First-principles data

NbNi3 in Pmmn, (100) surface, 8.4 Å film by GGA-PBEsol => surface energy 2.48 J/m²
Si3C in Pmn2_1 by r²SCAN => DOS near EF (about ±0.2 eV) 0.090 states/eV per atom
ordered Mg0.6Zn0.4O in Immm, (001)-oriented surface, 15.1 Å thick film by r²SCAN => electron affinity (EA) 4.12 eV
chalcopyrite copper gallium diselenide, (110)-oriented surface, 7.9 Å thick film by SevenNet-l3i5 (machine-learned potential) => surface energy 0.35 J/m²
ScNbSi2 in Pmn2_1 by GGA-PBEsol => B0 147 GPa
KSnAs, (10-10) thin film, ~7 Å thick by r²SCAN => valence band maximum below the vacuum level 3.25 eV
ordered Ge0.25Si0.75 in Pmn2_1, (110)-oriented surface, d_slab = 10.4 Å, hydrogen termination by HSE06@PBE => computed energy band gap 1.95 eV
periclase (magnesium oxide) by PET-OMAD-S (machine-learned potential) => volume per atom 9.4 A^3/atom [experiment: volume = 9.44 Å³/atom (diffraction)]